Computed values

r²SCAN+D3(BJ)-ATM gives GeSiN2O(0 0 1) surface [P21] (14.4 Å film) a surface energy of 1.80 J m⁻².
GGA-PBEsol gives hexagonal close-packed sodium(0001) surface (12.4 Å film) a surface energy of 0.23 J m⁻². Experiment gives Na (Im-3m) a mean surface energy of 0.234 J/m² (estimated from the liquid's surface energy at the melting point).
EAM (force field) predicts that MgAl(0 0 1) surface [P2/m] (22.7 Å film) has a surface energy of 0.64 J m⁻².
r²SCAN+rVV10 predicts that titanium monosilicide(1 0 0) surface [Cmmm] (5.4 Å film) (remark: doubtful: it includes the strain energy of another functional's geometry) has a surface energy of 1.90 J m⁻².
GGA-PBEsol predicts that β-tin(1 1 0) surface (8.2 Å film) has a surface energy of 0.65 J m⁻². Experiment gives Sn (I41/amd) a mean surface energy of 0.685 J/m² (solid-vapour, at the melting point).
r²SCAN gives Ga5P3As2(11-20) surface [R3m] (7.9 Å film) a surface energy of 0.80 J m⁻².
SevenNet-l3i5 (machine-learned potential) predicts that HfZr2N3(0 1 0) surface [Immm] (4.5 Å film) has a surface energy of 1.27 J m⁻².
SevenNet-0 (machine-learned potential) predicts that IrPd2NiGe2(0 0 1) surface [P-4m2] (19.3 Å film) has a surface energy of 0.95 J m⁻².
SevenNet-0 (machine-learned potential) gives CuSnO2(1 0 0) surface [I4mm] (5.8 Å film) a surface energy of 0.56 J m⁻².
GGA-PBE predicts that rocksalt strontium telluride(1 1 0) surface (4.8 Å film) has a surface energy of 0.46 J m⁻².
EAM (force field) predicts that NiCu(11-20) surface [P-6m2] (7.4 Å film) has a surface energy of 2.75 J m⁻².
RPBE+D3 gives wurtzite cadmium telluride(11-20) surface [P63mc] (14.0 Å film) (remark: doubtful: it includes the strain energy of another functional's geometry) a surface energy of 0.25 J m⁻².
GGA-PBE predicts that AlBAs2(1 1 0) surface [C2/m] (10.5 Å film) has a surface energy of 0.90 J m⁻².
r²SCAN gives fcc ytterbium(0 0 1) surface (10.7 Å film) a surface energy of 0.52 J m⁻².
PET-OMat-S (machine-learned potential) predicts that the (100) surface of In2GaAs3 [I-4m2] (8.4 Å film) has a surface energy of 0.46 J m⁻².
GGA-PBE gives the (11-20) surface of Si2CGe [R3m] (10.0 Å film) (remark: doubtful: it includes the strain energy of another functional's geometry) a surface energy of 0.25 J m⁻².
r²SCAN gives the (001) surface of HfO2 [Pbca] (15.1 Å film) a surface energy of 1.97 J m⁻².
r²SCAN predicts that the (11-20) surface of FeCo3 [P-6m2] (7.4 Å film) (remark: doubtful: it includes the strain energy of another functional's geometry) has a surface energy of 2.21 J m⁻².
GGA-PBEsol gives PtSn4(0 0 1) surface [Ccce] (9.6 Å film) a surface energy of 0.79 J m⁻².
GGA-PBE predicts that the (001) surface of YGaO3 [C2/m] (18.1 Å film) (remark: doubtful: it includes the strain energy of another functional's geometry) has a surface energy of 1.34 J m⁻².
PW91 gives palladium(0 0 1) surface (7.8 Å film) (remark: doubtful: it includes the strain energy of another functional's geometry) a surface energy of 1.49 J m⁻². Experiment gives Pd (fcc, Fm-3m) a mean surface energy of 2.1 J/m².
PET-OMAD-S (machine-learned potential) predicts that PtPb4(0 0 1) surface [Ccce] (10.0 Å film) has a surface energy of 0.59 J m⁻².
CHGNet 0.3.0 (machine-learned potential) gives the (11-20) surface of Al2CO [P-6m2] (8.6 Å film) a surface energy of 0.79 J m⁻².
GGA-PBEsol gives gold(0 0 1) surface [I4/mmm] (5.7 Å film) a surface energy of 1.40 J m⁻². Measurements on Au (Fm-3m) find a mean surface energy of 1.41 J/m² (near melting point).
GGA-PBE gives hafnium titanate(1 0 0) surface [P-421m] (9.5 Å film) a surface energy of 0.82 J m⁻².
PET-OMat-S (machine-learned potential) gives the (100) surface of GaAl2N2As [I-4m2] (6.8 Å film) a surface energy of 0.82 J m⁻².
SCAN predicts that the (010) surface of In2AlP2As [Cm] (8.2 Å film) (remark: doubtful: it includes the strain energy of another functional's geometry) has a surface energy of 0.73 J m⁻².
rev-vdW-DF2 predicts that CoNiGe2(0 1 0) surface [Pmc21] (6.0 Å film) (remark: doubtful: it includes the strain energy of another functional's geometry) has a surface energy of 2.04 J m⁻².
r²SCAN gives cubic strontium fluoride(1 1 0) surface (12.2 Å film) a surface energy of 0.65 J m⁻². In experiments on SrF2 (fluorite, Fm-3m), the surface energy is 0.356 J/m² (controlled cleavage).
PW91 predicts that tetragonal diplatinum silicide(1 0 0) surface (11.8 Å film) (remark: doubtful: it includes the strain energy of another functional's geometry) has a surface energy of 1.46 J m⁻².
GGA-PBE gives AgCdSb(1 1 0) surface [F-43m] (4.6 Å film) (remark: doubtful: it includes the strain energy of another functional's geometry) a surface energy of 0.44 J m⁻².
MEAM (force field) gives hcp silver(0001) surface [P63/mmc] (9.6 Å film) a surface energy of 0.82 J m⁻². In experiments on Ag (Fm-3m), the mean surface energy is 1.14 J/m² (crystal-vapour).